Calculated properties

| Crystal | Symmetry | Case | experiment | Theory | Remark | Result |
|---|---|---|---|---|---|---|
| Nb2NiRuSn2 | I-42d, no. 122 | - | - | MACE-MPA-0 (machine-learned potential) | - | elastic constant C44 65.00 GPa; Poisson's ratio (Hill average) 0.336; longitudinal speed of sound in a polycrystal 5.572 km/s; transverse speed of sound in a polycrystal 2.768 km/s; elastic Debye temperature 346.1 K |
| tolovkite (IrSSb) | P213, no. 198 | - | IrSSb (Pca21): volume = 18.23 Å³/atom (diffraction) | r²SCAN | - | volume 18.7 Å³/atom |
| CuGaNi2 | P4/mmm, no. 123 | at the lattice parameters of Pt2CuGa | - | PBEsol | doubtful | mean Fermi velocity 3.087 10⁵ m/s |
| F6NaRu | R-3, no. 148 | - | - | PBEsol | doubtful: it relaxed to a cell whose proportions differ from the given one's by over 8%; without LO-TO splitting | top optical phonon 652 cm-1 |
| sodium thioarsenate | Pmn21, no. 31 | - | - | PBEsol | - | elastic Debye temperature 174.0 K |
| CoMn | P-6m2, no. 187 | - | - | LAK | - | volume 10.5 Å³/atom |
| GaAl2P3 | P3m1 | +3% uniaxial strain along [0001], other dimensions held | - | rSCAN | - | energy relative to the unstrained cell 9.915 meV/atom; uniaxial stress, positive in tension 5.180 GPa |
| AuBaInPt | R3m, no. 160 | - | - | HSE06 | doubtful: it includes the strain energy of another functional's geometry | energy of formation -0.70 eV/atom |
| NaLiS2 | P-6m2 | - | - | r²SCAN | - | density 1.924 g/cm³; mean distance to the nearest neighbour 2.483 Å; lattice constant a 4.289 Å; lattice constant c 5.094 Å; mean distance from the S site to its first shell of neighbours 2.176 Å |
| infinite-layer CaCuO2 | - | [110] axis strained by +1.5%, remaining dimensions unchanged | - | PET-MAD-S 1.6 (machine-learned potential) | - | energy relative to the unstrained cell 2.925 meV/atom; uniaxial stress, positive in tension 5.350 GPa |
| P4TaV2W | Fmm2, no. 42 | - | - | PBEsol | - | volume 13.9 Å³/atom |
| Br6CdGeLi2 | R3, no. 146 | - | - | optB88-vdW | - | lowest optical phonon at the zone centre (negative if imaginary) 53.49 cm⁻¹ |
| SiSn | P63mc | -2% biaxial strain in the (0001) plane | - | HSE06 | - | calculated band gap 0.91 eV |
| Cd3Sn | Pm-3m, no. 221 | - | - | r²SCAN | without LO-TO splitting | top optical phonon 110 cm-1 |
| CdCu2PbS2Se2 | C2, no. 5 | +2.4% shear deformation between [010] and [100] | - | PBEsol | - | density of states within about 0.2 eV of the Fermi level 0.264 states/eV per atom; energy relative to the unstrained cell 1.104 meV/atom; shear stress 0.640 GPa |
| Al4Si3GeP4 | Cm | - | - | HSE06 | - | Vickers hardness (empirical estimate) 8.169 GPa; longitudinal speed of sound in a polycrystal 7.886 km/s; transverse speed of sound in a polycrystal 4.567 km/s; elastic Debye temperature 549.3 K |